LiSbO2 (P4mm), ε_[110] = -0.8%, uniaxial; DFT-LDA; cell volume per atom 13.9 Å³/atom
wurtzite indium monoarsenide (P6_3mc), constrained to the InP lattice; DFT (PBE); average distance from each atom to its closest neighbor 2.579 Å; ⟨d⟩ from the As site to its 4 NNs 2.580 Å
Na3Mn2PdO6 (C2/m); r2SCAN meta-GGA; highest spin moment of any atom 4.100 μB
BaPbFeBiO6 (F-43m), spins ferromagnetic; DFT (PBEsol) (remark: doubtful); electronic DOS in a window of about ±0.4 eV centered on the Fermi energy 0.202 states/eV per atom; spin polarization around the Fermi energy -69.34 %
tetragonal lead(II) titanate (P4mm), ε_[001] = -1.5%, uniaxial; DFT (PBEsol) (remark: doubtful); length of lattice vector c 4.194 Å; distance from oxygen to the closest atom in its first coordination shell 1.769 Å; vs experiment: unstrained PbTiO3 (tetragonal perovskite type, P4mm): a = 3.896, c = 4.136 Å
ordered Sn0.5Si0.5O2 (P321); r2SCAN meta-GGA; formation energy per atom -2.20 eV per atom
Si2GeO6 (C222); DFT (PBEsol) (remark: doubtful); hole conductivity effective mass (directional harmonic mean) 2.988 mₑ
cubic perovskite caesium lead bromide; DFT (PBE); cell volume per atom 42.9 Å³/atom; vs experiment: volume 40.45 Å³/atom (diffraction)